First-principles data

When In4GaP5 [Imm2] is calculated with DFT (PBEsol), the electron effective mass m* is 0.06 m₀.

When phenacite-type germanium nitride is calculated with DFT (PBE), the heat of formation is -0.03 eV atom⁻¹. Measurements on Ge3N4 (phase not stated) find a formation enthalpy of -68.2 kJ/mol, or -0.101 eV/atom (298 K).

We ran DFT (PBEsol) on the (1 0 0) surface plane of tetragonal Ni2BaAs2 [I4/mmm, no. 139] (12.2-Å-thick slab) and found that its mean distance to the closest neighbouring atom is 2.507 Å, its vertical distance between the film's topmost and bottommost nuclei is 10.54 Å and its minimum nearest-neighbour distance is 2.257 Å.

When B20 CoSi [P213] is calculated with DFT (PBE), the lattice parameter along the a axis is 4.441 Å. In experiments on it, a = 4.447 Å (FeSi type (B20), X-ray diffraction).

We ran DFT (PBEsol) on a slab model of the (110) surface of aluminum nitride (AlN) (thickness of about 11 Å, with substitution of the outermost Al by In) and found that its calculated energy band gap is 0.42 eV.

When the (1 0 0) surface plane of NbTiO4 [Cmmm, no. 65] (13.2-Å-thick slab) is calculated with DFT (PBEsol), the workfunction is 4.82 eV.

We ran DFT (PBE) on Ag2MgLi [P4/mmm, no. 123] and found that its ρ is 5.869 g/cc, its mean distance to the closest neighbouring atom is 2.835 Å, its mean Mg–neighbor distance (8 nearest neighbors) is 2.835 Å and its mean Li–neighbor distance (8 nearest neighbors) is 2.835 Å.

We ran DFT (PBE) on the (11-20) surface of LuF3 [P-3m1] (5.8 Å film) and found that its conduction band minimum below the vacuum level is 1.81 eV.

When a 2D sheet of boron nitride (BN) [P-6m2, no. 187] (3-layer slab) is calculated with DFT (PBEsol), the calculated Eg (direct) is 4.451 eV. Experimentally, BN (hexagonal (h-BN), P63/mmc) has a smallest direct gap of 6.45 eV (film, doped, 300 K, photocurrent excitation spectroscopy).

When In4AsN2Sb [Pmm2, no. 25] is calculated with DFT (PBE), the density of states within about 0.4 eV of the Fermi energy is 0.267 states/eV per atom.

We ran PBE+D3(BJ) on a 2D sheet of GaInSe2 [R3m, no. 160] (2-layer slab) and found that its calculated energy band gap is 1.06 eV.

When In7N2P5 [Cm, no. 8] is calculated with DFT (PBE), the lattice parameter along the a axis is 13.30 Å, the unit cell dimension b is 4.034 Å, the cell length c is 12.01 Å and the conventional unit-cell parameter β is 95.00 degrees.

When the (100) surface of orthorhombic PtSi [Pnma] (5.6 Å film) is calculated with DFT (PBE) (remark: doubtful: it includes the strain energy of another functional's geometry), the specific surface energy is 1.50 J/m2.

When ZnAl2O4 spinel [Fd-3m] is calculated with DFT (PBEsol), the heat of formation is -2.67 eV atom⁻¹. Measurements on it find a formation enthalpy of -2071.1 kJ/mol (cubic, 298 K).

We ran HSE06 hybrid DFT on cubic calcium titanate and found that its calculated energy band gap is 3.41 eV. In the lab, CaTiO3 (orthorhombic perovskite, Pnma) shows a band gap of 3.5 eV.

When InScN2 [I41/amd, no. 141] is calculated with DFT (PBEsol), the modulus of rigidity (Hill average) is 114.2 GPa, the Hill-averaged Young's modulus is 286.5 GPa, the elastic tensor component C11 is 310.3 GPa and the elastic tensor component C12 is 124.4 GPa.

We ran DFT (PBEsol) on Th4AsP3 [Im-3m, no. 229] and found that its longitudinal sound velocity vl (polycrystalline) is 4.174 km/s, its vt (polycrystal) is 2.207 km/s and its ΘD (elastic) is 261.9 K.

When a slab model of the (110) surface of PtMnSb (thickness of about 11 Å, with substitution of the outermost Mn by Re) is calculated with DFT (PBE), the calculated energy band gap is 0.00 eV.

We ran r2SCANh on chalcopyrite silver indium sulfide [I-42d, no. 122] and found that its calculated widest band gap in the vicinity of the Fermi level is 1.429 eV and its calculated HOMO-LUMO gap is 1.429 eV. In the lab, it shows a band gap of 1.91 eV (chalcopyrite, 300 K, direct, unpolarised light, photoconductivity).

When the (1 0 0) surface plane of Cr2Ti3N5 [C2/m, no. 12] (4.2-Å-thick slab) is calculated with PET-OMat-S (machine-learned potential), the specific surface energy is 2.11 J/m2.

When the (11-20) surface plane of NiCo2Si6 [P-3m1, no. 164] (7.6-Å-thick slab) is calculated with DFT (PBE), the mean distance to the closest neighbouring atom is 2.319 Å, the vertical distance between the film's topmost and bottommost nuclei is 5.865 Å and the minimum nearest-neighbour distance is 2.282 Å.

When Hf2ZnMgO6 [R3, no. 146] is calculated with rSCAN (remark: doubtful: it includes the strain energy of another functional's geometry), the formation energy referenced to the R3c phases of ZnHfO3 and MgHfO3 is 0.692 meV atom⁻¹.

When NbTiSrBaO6 [Pmmm, no. 47] is calculated with MACE-MPA-0 (machine-learned potential), the modulus of rigidity (Hill average) is 86.74 GPa, the Hill-averaged Young's modulus is 220.7 GPa, the highest phonon frequency at q = 0 for the cell used in the calculation is 584.8 cm⁻¹, the formation energy referenced to the P4/mmm phases of Sr2TiNbO6 and Ba2TiNbO6 is 3.084 meV atom⁻¹, the VRH Poisson's ratio is 0.272 and the longitudinal sound velocity vl (polycrystalline) is 6.951 km/s.

We ran PBE+D3(BJ) on Zn5MgO6 [P-4m2, no. 115] and found that its calculated energy band gap is 1.23 eV.